1. L12 CrPt3 in Pm-3m: rVV10 V/N 15.5 A^3/atom [expt.: volume = 14.52 Å³/atom (diffraction)]
2. Ca2MgSi2O7 in P-421m: LAK elastic stiffness c33 170 GPa, elastic stiffness c44 30.4 GPa, elastic stiffness c66 66.0 GPa [expt.: C33 = 151 GPa (295 K, piezoelectric resonance), C44 = 30 GPa (295 K, piezoelectric resonance), C66 = 54 GPa (295 K, piezoelectric resonance)]